| Formula | Symmetry | Case | Theory | Remark | Result | observed |
|---|---|---|---|---|---|---|
| K4HgAs2 | R-3m | - | GGA-PBEsol | - | elastic constant C33 39.99 GPa; elastic constant C44 5.04 GPa; Poisson's ratio (Hill average) 0.287; longitudinal speed of sound in a polycrystal 2.889 km/s; transverse speed of sound in a polycrystal 1.579 km/s; elastic Debye temperature 156.9 K | - |
| HfZrNbN3 | P3m1 | - | GGA-PBE | - | elastic constant C33 425.7 GPa; elastic constant C44 195.0 GPa | - |
| GeSi4C5 | I-4m2 | on the lattice of PbSi4C5 | GFN1-xTB (tight binding) | - | elastic constant C33 273.8 GPa; elastic constant C44 148.9 GPa; Poisson's ratio (Hill average) 0.174; longitudinal speed of sound in a polycrystal 9.671 km/s; transverse speed of sound in a polycrystal 6.074 km/s; elastic Debye temperature 863.2 K | - |
| SnSiC2 | R3m | - | GGA-PBE | - | elastic constant C33 382.9 GPa; elastic constant C44 98.41 GPa | - |
| MgPbO2 | P4mm | - | rev-vdW-DF2 | - | elastic constant C33 13.14 GPa; elastic constant C44 1.93 GPa | - |
| Ag2ScAlO4 | P-3m1 | - | GGA-PBE | - | elastic constant C33 374.6 GPa; elastic constant C44 16.69 GPa; Poisson's ratio (Hill average) 0.347 | - |
| wurtzite InP | P63mc | - | WC | - | elastic constant C33 127.8 GPa; elastic constant C44 26.08 GPa; Poisson's ratio (Hill average) 0.292; Vickers hardness (empirical estimate) 4.752 GPa; longitudinal speed of sound in a polycrystal 4.788 km/s; transverse speed of sound in a polycrystal 2.595 km/s | InP (F-43m): Poisson's ratio = 0.36, microindentation hardness = 4.1 GPa, longitudinal speed of sound = 4.99 km/s; InP (zincblende, F-43m): transverse speed of sound = 3.1 km/s (300 K) |
| Ga2TeSe | R3m | - | PBE+D3(BJ) | - | elastic constant C33 35.42 GPa; elastic constant C44 12.06 GPa; Poisson's ratio (Hill average) 0.235 | - |
| BaPbHf2O6 | P4/mmm | - | GGA-PBEsol | - | elastic constant C33 345.2 GPa; elastic constant C44 77.45 GPa; Poisson's ratio (Hill average) 0.267; longitudinal speed of sound in a polycrystal 5.668 km/s; transverse speed of sound in a polycrystal 3.198 km/s; elastic Debye temperature 437.6 K | - |
| GaBAsSb | P3m1 | - | GGA-PBE | - | elastic constant C33 169.5 GPa; elastic constant C44 39.27 GPa | - |
| SnSiO4 | I-4 | - | GGA-PBE | - | elastic constant C33 38.14 GPa; elastic constant C44 14.29 GPa; Poisson's ratio (Hill average) 0.227; longitudinal speed of sound in a polycrystal 3.555 km/s; transverse speed of sound in a polycrystal 2.112 km/s; elastic Debye temperature 263.3 K | - |
| AlN | - | - | GGA-PBE | - | elastic constant C33 355.2 GPa; elastic constant C44 112.2 GPa; Poisson's ratio (Hill average) 0.241; Vickers hardness (empirical estimate) 18.34 GPa; longitudinal speed of sound in a polycrystal 10.55 km/s; transverse speed of sound in a polycrystal 6.159 km/s | C33 = 389 GPa, C44 = 125 GPa (wurtzite, 298 K), Poisson's ratio = 0.24 (ceramic, substrate material), Knoop hardness = 1200 kgf/mm² (wurtzite, 300 K), longitudinal speed of sound = 11354 m/s, or 11.354 km/s (wurtzite), transverse speed of sound = 6.396 km/s (single crystal, average of measured single-crystal elastic constants) |
| rutile GeO2 | - | - | GGA-PBEsol | - | elastic constant C33 535.9 GPa; elastic constant C44 141.8 GPa; Poisson's ratio (Hill average) 0.258; longitudinal speed of sound in a polycrystal 8.124 km/s; transverse speed of sound in a polycrystal 4.637 km/s; elastic Debye temperature 726.3 K | C33 = 599.4 GPa (rutile structure, 298 K), C44 = 161.5 GPa (single crystal, ultrasonics), Poisson's ratio = 0.26 (tetragonal, isotropic average), longitudinal speed of sound = 8.56 km/s (rutile, 298 K), transverse speed of sound = 4.9 km/s (rutile, 298 K), Debye temperature = 870 K (tetragonal) |
| wurtzite CdSe | P63mc | - | r2SCAN+D3(BJ) | - | elastic constant C33 84.72 GPa; elastic constant C44 12.47 GPa; Poisson's ratio (Hill average) 0.377; longitudinal speed of sound in a polycrystal 3.624 km/s; transverse speed of sound in a polycrystal 1.610 km/s; elastic Debye temperature 177.0 K | C33 = 84.3 GPa, C44 = 13 GPa (hexagonal, 298 K, ultrasound), Poisson's ratio = 0.37, longitudinal speed of sound = 3.86 km/s (300 K), transverse speed of sound = 1.622 km/s (polycrystal, 295 K, ultrasonic pulse-echo), Debye temperature = 181 K |
| Mg2PBr | R3m | - | vdW-DF-cx | - | elastic constant C33 34.23 GPa; elastic constant C44 6.40 GPa; Poisson's ratio (Hill average) 0.348 | - |
| Se | P3121 | - | RPBE+D3 | doubtful: it relaxed to a cell whose proportions differ from the given one's by over 8% | elastic constant C33 78.75 GPa; elastic constant C44 19.34 GPa; Poisson's ratio (Hill average) 0.234; longitudinal speed of sound in a polycrystal 2.406 km/s; transverse speed of sound in a polycrystal 1.419 km/s; elastic Debye temperature 154.6 K | Se (amorphous): Poisson's ratio = 0.331 (298 K), longitudinal speed of sound = 1.84 km/s (290 K), transverse speed of sound = 0.96 km/s (290 K); Se (hexagonal, P3121): Debye temperature = 151.9 K (from elastic constants, from measured room-temperature elastic constants) |
| MoSSe | P-6m2 | - | GFN1-xTB (tight binding) | doubtful: it relaxed to a cell whose proportions differ from the given one's by over 8% | elastic constant C33 79.48 GPa; elastic constant C44 6.81 GPa; Poisson's ratio (Hill average) 0.293 | - |
| Bi2O2Se | I4/mmm | - | GGA-PBE | - | elastic constant C33 113.8 GPa; elastic constant C44 9.44 GPa | - |
| α-GeTe | - | - | GGA-PBEsol | - | elastic constant C33 58.60 GPa; elastic constant C44 43.08 GPa; Poisson's ratio (Hill average) 0.196; longitudinal speed of sound in a polycrystal 3.772 km/s; transverse speed of sound in a polycrystal 2.320 km/s; elastic Debye temperature 257.4 K | Poisson's ratio = 0.27 (resonant ultrasound spectroscopy at room temperature), longitudinal speed of sound = 3.3 km/s (polycrystal, resonant ultrasound spectroscopy), transverse speed of sound = 1.8 km/s (polycrystal, resonant ultrasound spectroscopy), Debye temperature = 215.3 K (rhombohedral, ceramic, 300 K, from elastic constants, derived from ultrasonic sound velocities) |
| ZnSe | P63mc | on the lattice of ZnS | GGA-PBE | - | elastic constant C33 168.4 GPa; elastic constant C44 18.65 GPa | - |
| BaCu2S2 | I4/mmm | - | GGA-PBEsol | - | elastic constant C33 126.2 GPa; elastic constant C44 30.98 GPa; Poisson's ratio (Hill average) 0.303; longitudinal speed of sound in a polycrystal 4.563 km/s; transverse speed of sound in a polycrystal 2.424 km/s; elastic Debye temperature 306.2 K | - |
| CsRbClI | P4mm | - | GGA-PBEsol | - | elastic constant C33 13.08 GPa; elastic constant C44 2.48 GPa; Poisson's ratio (Hill average) 0.298; longitudinal speed of sound in a polycrystal 2.209 km/s; transverse speed of sound in a polycrystal 1.184 km/s; elastic Debye temperature 109.2 K | - |
| hexagonal diamond Si | P63/mmc | - | GGA-PBEsol | - | elastic constant C33 211.5 GPa; elastic constant C44 47.25 GPa; Poisson's ratio (Hill average) 0.234; Vickers hardness (empirical estimate) 9.163 GPa; longitudinal speed of sound in a polycrystal 8.669 km/s; transverse speed of sound in a polycrystal 5.108 km/s | Si (Fd-3m): Poisson's ratio = 0.23 (substrate), longitudinal speed of sound = 8.43 km/s (approximate, anisotropic), transverse speed of sound = 5.32 km/s (298 K, quasi-isotropic); Si (cubic, Fd-3m): Knoop hardness = 1150 kgf/mm² (298 K) |
| GaAlSb2 | R3m | - | GGA-PBE | - | elastic constant C33 94.95 GPa; elastic constant C44 25.54 GPa; Poisson's ratio (Hill average) 0.244; Vickers hardness (empirical estimate) 4.342 GPa; longitudinal speed of sound in a polycrystal 4.260 km/s; transverse speed of sound in a polycrystal 2.478 km/s | Al0.5Ga0.5Sb (alloy, F-43m): Knoop hardness = 335 kgf/mm² (polycrystal) |